Simulation summary

[AM05] Y2ScInN4 (space group P2/m): average electron effective mass = 0.26 m_0
[GGA-PBEsol] D022 Pd3Ta (space group I4/mmm): frequency of the lowest Γ-point optical mode (negative values denote imaginary frequencies) = 127.8 cm-1
[r²SCAN] moissanite-6H (silicon carbide), initialized in the P63mc phase: V/N = 10 Å3/atom; vs experimental value: volume 10.36 Å³/atom (6-layer polytype, diffraction)
[GGA-PBEsol] silver gallium telluride (space group No. 140): V/N = 25 Å3/atom; vs experimental value: AgGaTe2 (I-42d): volume 29.51 Å³/atom (diffraction)